Benchmark for CuC2N3 (Cmcm)

Highest zone-center phonon (calculated without LO-TO splitting): calculated: rVV10 2324 cm⁻¹; HSE06+D3(BJ) 2462 cm⁻¹; HSE06+D3 2495 cm⁻¹; PET-MAD-S 1.6+D3(BJ) (machine-learned potential) 2334 cm⁻¹; r²SCAN+rVV10 2397 cm⁻¹; optB88-vdW 2307 cm⁻¹; rev-vdW-DF2 2375 cm⁻¹; PET-OMAD-S+D3(BJ) (machine-learned potential) 2409 cm⁻¹; r²SCAN+D3(BJ) 2405 cm⁻¹ | lab: 2294 cm⁻¹ (powder, Raman and infrared spectroscopy)